First-principles data

We ran r2SCAN linear response on Fe7As (Im-3m) (transition: Curie) and found that its paramagnetic Curie temperature θ_p from linear-response theory is 2453 K, its width of the magnon spectrum calculated by linear response is 990 meV and its spin wave stiffness coefficient calculated by the linear-response method is 449 meV Å². We ran r2SCAN+rVV10 on RbClO4 (I-4) and found that its formation energy per atom is -0.78 eV per atom. Measurements on RbClO4 (orthorhombic, Pnma) find a formation enthalpy of -434.6 kJ/mol (298 K). When Y2Zn2Ge2Te (R-3m) is calculated with DFT (PBE), the cell volume per atom is 23.3 A^3/atom. We ran r2SCANh on ordered CaGe0.5Si0.5N2 (Cm) and found that its magnetic moment is 0.00 μ_B/atom. When RbMgVCl6 (P312) is calculated with r2SCAN+U, the calculated density is 2.39 g/cm3 and the formation energy ΔE_cp relative to the most competing phases is 8 meV per atom. When Pm2Ac3AsS3 (P3m1) is calculated with r2SCAN+rVV10 (remark: 4f levels left out), the computed E_g is 0.00 eV. When Ba2HfSnO6 (Fm-3m) is calculated with DFT (PBE), the calculated density is 7.55 g/cm3, the formation energy ΔE_cp relative to the most competing phases is -20 meV per atom and the cohesive energy (E_coh) is 5.97 eV per atom. When SrB2O4 (Pbcn) is calculated with DFT (r2SCAN), the computed minimum direct energy gap is 5.74 eV. We ran DFT (r2SCAN) on orthorhombic Co2P and found that its magnetic moment is 0.00 μ_B/atom. We ran r2SCAN+rVV10 on Tl2O (P-3m1) and found that its magnetic moment is 0.00 μ_B/atom. When SrCoOSe (P63mc) (compare: mixture) is calculated with RPBE, the V_0 (RPBE) is 21.01 A^3/atom, the formation energy computed using the RPBE functional is -1.393 eV per atom and the largest atomic magnetic moment calculated with the RPBE functional is 2.03 μ_B. We ran DFT (PBE) on AlAsO4 (P2/c) and found that its cell volume per atom is 9.1 A^3/atom. In the lab, AlAsO4 (P3121) shows a volume of 13.63 Å³/atom (293 K, diffraction). We ran DFT (r2SCAN) on ThPtAsN (P4/nmm) and found that its formation energy per atom is -1.28 eV per atom. We ran DFT (r2SCAN) on Ag2PbGeS4 (Ama2) and found that its cell volume per atom is 22.8 A^3/atom. We ran DFT (PBE) on YAu (Pnma) and found that its cell volume per atom is 24.2 A^3/atom. Experiment gives YAu (Pm-3m) a volume of 22.54 Å³/atom (diffraction). We ran DFT (PBE) on B2 NiAl (Pm-3m) and found that its formation energy per atom is -0.65 eV per atom. In experiments on it, the formation enthalpy is -118 kJ/mol, or -0.611 eV/atom. When Co2BeSi (Fm-3m) is calculated with DFT (r2SCAN), the shear modulus G is 138 GPa and the E-modulus is 347 GPa. When K2CaMgP2 (Ibam) is calculated with DFT (r2SCAN), the calculated density is 2.02 g/cm3, the formation energy ΔE_cp relative to the most competing phases is 14 meV per atom and the cohesive energy (E_coh) is 2.92 eV per atom. We ran hybrid DFT (HSE06) on LiScTiO4 (Pmc2_1) and found that its computed minimum direct energy gap is 4.63 eV. We ran hybrid DFT (HSE06) on RbAuBr3 (C2/m) and found that its computed E_g is 0.77 eV. We ran DD-r2SCANH with spin-orbit coupling on orthorhombic Bi2SiO5 (Cmc2_1) and found that its computed E_g is 4.49 eV. When Ti2MnAl (Fm-3m) is calculated with DFT (r2SCAN), the magnetic moment is 0.01 μ_B/atom. When Mg2PN3 (Cmc21) is calculated with DFT (PBE), the calculated density is 3.04 g/cm3, the formation energy ΔE_cp relative to the most competing phases is -390 meV per atom and the cohesive energy (E_coh) is 4.63 eV per atom. When Cs2PtAs2 (Cmcm) is calculated with hybrid DFT (HSE06), the computed E_g is 1.53 eV. We ran r2SCAN+rVV10 on NaBeP (P63/mmc) and found that its formation energy per atom is -0.58 eV per atom. When Tb4MnNi3Si4 (Pm) is calculated with DFT (r2SCAN), the cell volume per atom is 17.5 A^3/atom. We ran r2SCAN+U on Ba2HfMoO6 (P4/mmm) and found that its site magnetic moment (max.) is 1.17 μ_B and its energetic preference for ferromagnetism over the lowest-lying alternative ordering is -22 meV per magnetic atom. We ran DFT (r2SCAN) on CsY5CoI8 (P2/m) and found that its computed E_g is 0.35 eV. We ran r2SCAN+rVV10 on ThUSb2As2 (I4/mmm) and found that its calculated density is 9.33 g/cm3, its formation energy ΔE_cp relative to the most competing phases is 25 meV per atom, its cohesive energy (E_coh) is 4.95 eV per atom and its D(E_F) is 0.26 per eV per atom. When Pb2MgF6 (C2/c) is calculated with DFT (r2SCAN), the electronic part of the relative permittivity at the r²SCAN level is 3.00. We ran r2SCAN+U linear response on LaMnO3 (P2_1/c) (transition: Curie) and found that its linear-response mean-field estimate of the Curie point is 747 K, its paramagnetic Curie temperature θ_p from linear-response theory is 746 K, its width of the magnon spectrum calculated by linear response is 186 meV and its spin wave stiffness coefficient calculated by the linear-response method is 262 meV Å². In experiments on LaMnO3 (Pnma), the Curie-Weiss temperature is 40 K. We ran DFT (r2SCAN) on TiCrBeB (Pmmn) and found that its formation energy per atom is -0.33 eV per atom.